Computed values

At the HSE06 hybrid DFT level, Nb(Cr) in CrO2F2 [P21/c] (1 in 8) (remark: doubtful: this method may have relaxed the cell to another structure than the given one) shows a theoretical width of the largest electronic gap close to EF of 3.485 eV and a theoretical energy separation between the highest filled and lowest empty states of 3.485 eV.
At the HSE06 hybrid DFT level, Ag substituting for Na (site 1 of 2) in Na2LiTlCl6 [R3] (1 in 6) shows a theoretical width of the largest electronic gap close to EF of 2.944 eV and a theoretical energy separation between the highest filled and lowest empty states of 2.944 eV.
At the HSE06+D3(BJ) level, Zr2TiS2Se4 [P3m1] shows a theoretical width of the largest electronic gap close to EF of 0.635 eV and a theoretical energy separation between the highest filled and lowest empty states of 0.635 eV.
At the HSE06 hybrid DFT level, CdZnSeTe [Cc] shows a theoretical width of the largest electronic gap close to EF of 1.717 eV and a theoretical energy separation between the highest filled and lowest empty states of 1.717 eV.
At the HSE06 hybrid DFT level, a freestanding sheet of ZrSeTe shows a theoretical width of the largest electronic gap close to EF of 0.453 eV and a theoretical energy separation between the highest filled and lowest empty states of 0.453 eV.
According to DFT (PBEsol), neutral V(Ni) in NiHgF6 [R-3] (32-atom cell) has a theoretical width of the largest electronic gap close to EF of 0.451 eV and a theoretical energy separation between the highest filled and lowest empty states of 0.000 eV.
According to DFT (PBEsol), ZnMn2SnO6 [R3] has a theoretical width of the largest electronic gap close to EF of 0.646 eV and a theoretical energy separation between the highest filled and lowest empty states of 0.000 eV.
Experimentally, undoped MgGeO3 (Pbca) has an optical gap of 5.68 eV (polycrystal, 295 K, diffuse reflectance). At the HSE06 hybrid DFT level, Te substituting for Ge in post-perovskite MgGeO3 [Cmcm] (1 in 6) shows a theoretical width of the largest electronic gap close to EF of 2.869 eV and a theoretical energy separation between the highest filled and lowest empty states of 2.869 eV.
In experiments on As2Te3 (C2/m), the band gap is 1.0 eV (298 K). At the evGW0@r²SCAN level, monoclinic As2Te3 shows a theoretical width of the largest electronic gap close to EF of 0.774 eV and a theoretical energy separation between the highest filled and lowest empty states of 0.774 eV.
At the HSE06 hybrid DFT level, AgCuHgSnS4 [I-4] shows a theoretical width of the largest electronic gap close to EF of 0.904 eV and a theoretical energy separation between the highest filled and lowest empty states of 0.904 eV.
According to HSE06 hybrid DFT, Zn substituting for Ga (site 1 of 2) in Ga2AlAs3 [C2221] (1 in 8) has a theoretical width of the largest electronic gap close to EF of 1.672 eV and a theoretical energy separation between the highest filled and lowest empty states of 0.000 eV.
At the r²SCAN+D3(BJ) level, neutral V(Br) in NbOBrI2 [C2] (30-atom cell) shows a theoretical width of the largest electronic gap close to EF of 1.101 eV and a theoretical energy separation between the highest filled and lowest empty states of 0.071 eV.
Measurements on AlN (2H, P63mc) find a band gap of 6.2 eV (300 K). At the DD-r²SCANH level, AlN [Fm-3m] shows a theoretical width of the largest electronic gap close to EF of 7.103 eV and a theoretical energy separation between the highest filled and lowest empty states of 7.103 eV.
According to DD-r²SCANH, NaC4N3 [P-1] has a theoretical width of the largest electronic gap close to EF of 7.228 eV and a theoretical energy separation between the highest filled and lowest empty states of 7.228 eV.
At the HSE06+D3(BJ) level, a neutral Sn interstitial in HfSn3S6Se2 [P3m1] (36-atom cell) shows a theoretical width of the largest electronic gap close to EF of 0.603 eV and a theoretical energy separation between the highest filled and lowest empty states of 0.000 eV.
Experiment gives Mg3V2O8 (Cmce) an optical gap of 3.85 eV (fundamental absorption boundary, optical absorption). At the HISS level, Mg3V2O8 [Cmce] shows a theoretical width of the largest electronic gap close to EF of 5.967 eV and a theoretical energy separation between the highest filled and lowest empty states of 5.967 eV.
At the r²SCAN-L level, Cl(Se) (next to 6 Pb) in Pb4SnS3Se2 [Cm] (1 in 6) shows a theoretical width of the largest electronic gap close to EF of 0.441 eV and a theoretical energy separation between the highest filled and lowest empty states of 0.000 eV.
According to MS-B86bl, neutral V(Sc) (6-fold site) in MgSc4ZnO8 [R3m] (28-atom cell) has a theoretical width of the largest electronic gap close to EF of 3.329 eV and a theoretical energy separation between the highest filled and lowest empty states of 0.346 eV.
Experiment gives FeSi2 (Cmce) a band gap of 0.87 eV (β, pseudo-direct, approximate). At the DD-r²SCANH level, FeSi2 [Cmce] shows a theoretical width of the largest electronic gap close to EF of 1.220 eV and a theoretical energy separation between the highest filled and lowest empty states of 1.220 eV.
According to HSE06 hybrid DFT, neutral In(Al) (site 3 of 3) in InGaAl3Sb5 [Imm2] (50-atom cell) has a theoretical width of the largest electronic gap close to EF of 1.237 eV and a theoretical energy separation between the highest filled and lowest empty states of 1.237 eV.
According to HSE06 hybrid DFT, Al2B5N7 [R3m] has a theoretical width of the largest electronic gap close to EF of 4.251 eV and a theoretical energy separation between the highest filled and lowest empty states of 4.251 eV.
At the HSE06 hybrid DFT level, ScAu3O6 [P-1] shows a theoretical width of the largest electronic gap close to EF of 2.518 eV and a theoretical energy separation between the highest filled and lowest empty states of 2.518 eV.
Experimentally, undoped BaCu2GeS4 (P3121) has a band gap of 2.49 eV (UV-vis diffuse reflectance). According to r2SCAN meta-GGA, a neutral S vacancy (site 2 of 2) in BaCu2GeS4 [P3121] (24-atom cell) has a theoretical width of the largest electronic gap close to EF of 1.586 eV and a theoretical energy separation between the highest filled and lowest empty states of 1.586 eV.
When undoped ZrSe2 (1T, P-3m1) is measured, the band gap is 1.1 eV. At the HSE06+D3(BJ) level, P(Se) in ZrSe2 [C2/m] (1 in 24) shows a theoretical width of the largest electronic gap close to EF of 0.436 eV and a theoretical energy separation between the highest filled and lowest empty states of 0.000 eV.
At the PBEsol+SOC level, Be(In) in CdIn2O4 [I41/amd] (1 in 8) shows a theoretical width of the largest electronic gap close to EF of 0.931 eV and a theoretical energy separation between the highest filled and lowest empty states of 0.000 eV.
At the HSE06+D3(BJ) level, HfZr3Se6Te2 [Cm] shows a theoretical width of the largest electronic gap close to EF of 0.404 eV and a theoretical energy separation between the highest filled and lowest empty states of 0.404 eV.
According to HSE06 hybrid DFT, a neutral Rb-on-Tl antisite (site 1 of 2) in RbScTl2I6 [R3] (30-atom cell) has a theoretical width of the largest electronic gap close to EF of 3.293 eV and a theoretical energy separation between the highest filled and lowest empty states of 3.293 eV.
At the DD-r²SCANH level, MgC2O4 [P21/c] shows a theoretical width of the largest electronic gap close to EF of 7.536 eV and a theoretical energy separation between the highest filled and lowest empty states of 7.536 eV.
According to HSE06 hybrid DFT, neutral V(B) in KBO2 [R-3c] (48-atom cell) has a theoretical width of the largest electronic gap close to EF of 2.943 eV, a theoretical energy separation between the highest filled and lowest empty states of 2.943 eV, a total spin magnetic moment of the cell of 1 Bohr magnetons and a largest local magnetic moment (spin contribution) of 0.428 Bohr magnetons.
At the HSE06+D3(BJ) level, Sb2AsS2 [C2/m] shows a theoretical width of the largest electronic gap close to EF of 0.653 eV and a theoretical energy separation between the highest filled and lowest empty states of 0.653 eV.
At the HSE06 hybrid DFT level, Hg substituting for Cu in Cu2ZnSiS2Se2 [C2] (1 in 8) shows a theoretical width of the largest electronic gap close to EF of 1.646 eV and a theoretical energy separation between the highest filled and lowest empty states of 0.000 eV.
At the HSE06 hybrid DFT level, neutral H(i) in Cs2LiMnH6 [P-3] (30-atom cell) shows a theoretical width of the largest electronic gap close to EF of 2.871 eV, a theoretical energy separation between the highest filled and lowest empty states of 2.871 eV, a total spin magnetic moment of the cell of 5 Bohr magnetons and a largest local magnetic moment (spin contribution) of 2.143 Bohr magnetons.